First-principles data

Within r²SCAN, Na<sub>3</sub>Fe<sub>2</sub>O<sub>4</sub> (space group C222<sub>1</sub>) is found to have a V/N of 12.9 Å³ per atom.
Sc<sub>2</sub>CBi (space group P6<sub>3</sub>/mmc) was studied in r²SCAN, where its net spin moment equals 0.00 μ_B/atom.
Within a Pourbaix diagram (r²SCAN+rVV10, with tabulated energies of ions and oxides), LiOH·2H2O (space group P1) (pH: 7) is found to have a Gibbs free energy relative to the stable Pourbaix phases at 1.23 V and pH 7 of 0.10 eV/atom, a proportion of atoms other than O and H forming aqueous or gaseous species at 1.23 V and pH 7 of 100 % and a volume ratio of oxygen-containing solid products to the parent phase at pH 7 and 1.23 V of 0.0.
RhSbO<sub>4</sub> (space group I4<sub>1</sub>md) was studied in r²SCAN, where its ion-clamped dielectric constant (r²SCAN) equals 6.72.
ordered Mg<sub>0.25</sub>Cd<sub>0.25</sub>Zn<sub>0.5</sub>Te (space group I-4) was studied in r²SCAN+rVV10, where its mass density equals 5.22 g/cc, its signed distance to the hull of all other phases (positive above) equals 9 meV per atom and its crystal binding energy relative to isolated atoms equals 2.71 eV/atom.
CsNi2As2 (space group I4/mmm) was studied in r²SCAN, where its net spin moment equals 0.00 μ_B/atom.
Within HSE, Na2Pt3S4 (space group R-3m) is found to have a calculated smallest direct band-gap energy E<sub>g</sub>,dir of 2.42 eV, a mass density of 5.94 g/cc and a signed distance to the hull of all other phases (positive above) of 120 meV per atom.
Cs<sub>2</sub>TlScF<sub>6</sub> (space group P2<sub>1</sub>/c) was studied in r²SCAN, where its V/N equals 20.5 Å³ per atom.